Computed values

[GW (G₀W₀@r2SCAN)] trigonal ordered ZnSe₀.₁₂₅Te₀.₈₇₅ in P3m1, trigonal, ε_biax = -3% in the (101̄0) plane: computed band-gap energy = 1.8 eV
[PET-OMat-S (machine-learned potential)] rhombohedral CdSnAsSb in R3m, rhombohedral, +4.5% uniaxial strain parallel to [0001] (remark: without LO-TO splitting): highest phonon wavenumber at q = 0 (without LO–TO splitting) = 200 1/cm
[HSE] trigonal Ru₇Rh₂ in P3̄1m, trigonal: computed band-gap energy = 0.0 eV
[r2SCAN+rVV10] CoPt5 in P4/mmm: density of states within about 0.2 eV of the Fermi energy = 1.132 states/eV per atom, electron spin polarization in an energy window around E_F = -24.04 %, maximum local spin moment = 2.240 μB
[MACE-MPA-0 (machine-learned potential)] monoclinic K₂GaYO₄ in P2/m, monoclinic, in the K₂GaInO₄ lattice: lowest zone-center optical phonon frequency (negative if imaginary) = 66.29 1/cm
[HSE] tetragonal SrRhSn in P4/nmm, tetragonal: average volume per atom = 26 Å³/atom
[MS-PBEl] rhombohedral TlAlPAs in R3m, rhombohedral (remark: doubtful: the gap is so narrow that the bands may be inverted): directional harmonic mean hole mass ⟨1/m_h*⟩⁻¹ = 0.059 m_0
[HSE06+BSE] Mg3ZnO4 in Pm-3m, at 5 GPa: refractive index n at 589 nm with electron-hole interaction = 1.855
[LDA] cubic Ba₂InAsO₆ in Fm3̄m, cubic (remark: without LO-TO splitting): highest phonon wavenumber at q = 0 (without LO–TO splitting) = 730 1/cm
[HSE06+BSE] ZnO2 in Pa-3, -1.5% biaxial strain in the (001) plane: lowest direct exciton binding energy = 1.198 eV, energy of the first bright exciton = 3.373 eV, refractive index n at 589 nm with electron-hole interaction = 1.923
[mTASK] tetragonal BaVNiP₂ in I4̄m2, tetragonal, ε_biax = +1.6% in the (110) plane: net spin moment = 0.2 μB/atom
[GGA-PBEsol] stannite CuZn2InS4 in I-42m, +2.4% uniaxial strain along [110]: lowest zone-center optical phonon frequency (negative if imaginary) = 81.47 1/cm
[GGA-PBEsol] ZrCr2Mn in F-43m: lowest zone-center optical phonon frequency (negative if imaginary) = 241.5 1/cm
[GFN1-xTB (tight binding)] cubic Pd₇Cd in Fm3̄m, cubic, +2.4% uniaxial strain parallel to [110]: lowest zone-center optical phonon frequency (negative if imaginary) = 60.51 1/cm
[MACE-MPA-0 (machine-learned potential)] LaTiPd2 in P4/mmm: lowest zone-center optical phonon frequency (negative if imaginary) = 65.84 1/cm
[HSE06+D3] trigonal InGa₃Te₃S in P3m1, trigonal: computed band-gap energy = 1.3 eV
[GAM] L12 VPt₃ (remark: without LO-TO splitting): highest phonon wavenumber at q = 0 (without LO–TO splitting) = 207 1/cm
[GGA-PBEsol] tetragonal Rb₂SeF₄Br₂ in I4/mmm, tetragonal: shear modulus (VRH average) = 4.41 GPa, E_VRH = 12.05 GPa, single-crystal elastic constant C11 = 25.81 GPa, single-crystal elastic constant C12 = 8.43 GPa, single-crystal elastic constant C13 = 11.05 GPa
[r2SCAN+SOC] InSi2 in R-3m: average volume per atom = 21 Å³/atom
[r²SCAN] Ge2N2O in Cmc21: average volume per atom = 14 Å³/atom [experiment: volume 13.68 Å³/atom (diffraction)]
[v2-sregTM] WRuN in C2/m: density of states within about 0.2 eV of the Fermi energy = 0.572 states/eV per atom
[optB88-vdW] rhombohedral Sn₂Hg₃Se₂Te₃ in R3m, rhombohedral: density of states within about 0.2 eV of the Fermi energy = 0.315 states/eV per atom
[GGA-PBEsol] tetragonal BaPt₂Zn₄ in I4/mmm, tetragonal (remark: without LO-TO splitting): highest phonon wavenumber at q = 0 (without LO–TO splitting) = 214 1/cm
[r2SCAN+D3(BJ)] tetragonal Cu₄As in I4/m, tetragonal, -2.4% uniaxial strain parallel to [110]: density of states within about 0.2 eV of the Fermi energy = 0.276 states/eV per atom, E_strained − E_unstrained = 2.175 meV/atom, uniaxial stress σ (positive in tension) = -2.223 GPa
[LDA] orthorhombic Mo₂PtRh in Pmm2, orthorhombic: density of states within about 0.2 eV of the Fermi energy = 0.559 states/eV per atom, average Fermi velocity = 5.384 10⁵ m/s
[GGA-PBEsol] tetragonal MgB₂GeN₄ in I4̄2m, tetragonal, +2.4% uniaxial strain parallel to [100]: ε(0) = 12
[HSE] orthorhombic V₉TiRe₂ in Cmmm, orthorhombic: density of states within about 0.4 eV of the Fermi energy = 0.971 states/eV per atom, excess enthalpy over a mechanical mixture of P4/mmm V₃Re and P4/mmm V₃Ti = 9.245 meV/atom
[r²SCAN] ZrNi2Zn3 in P6/mmm: density of states within about 0.2 eV of the Fermi energy = 0.651 states/eV per atom, polarization-averaged intraband plasma energy = 4.444 eV, bare in-plane plasma frequency ω_p,ab = 3.749 eV, Drude ħω_p (c-axis component) = 5.580 eV, direction-averaged ρλ = 10.76 10⁻¹⁶ Ω m², ρλ figure of merit for basal-plane transport = 12.90 10⁻¹⁶ Ω m²
[GGA-PBEsol] trigonal BaTiAs₂O₈ in P3̄m1, trigonal: single-crystal elastic constant C13 = 25.02 GPa, single-crystal elastic constant C33 = 79.75 GPa, single-crystal elastic constant C44 = 39.75 GPa, Poisson's ratio (Voigt–Reuss–Hill average) = 0.264, longitudinal acoustic velocity (polycrystalline average) = 5.303 km/s, polycrystalline transverse sound velocity = 3.001 km/s
[LDA] Ti4CuGa in I422: density of states within about 0.2 eV of the Fermi energy = 1.367 states/eV per atom
[HSE] rhombohedral LuInS₂ in R3m, rhombohedral, in the LuInSe₂ lattice: computed smallest valence-to-conduction band gap at the same k-point = 2.706 eV
[LDA] orthorhombic In₅NP₄ in Imm2, orthorhombic (remark: doubtful: it includes the strain energy of another functional's geometry): ΔE_f = -0.2 eV atom⁻¹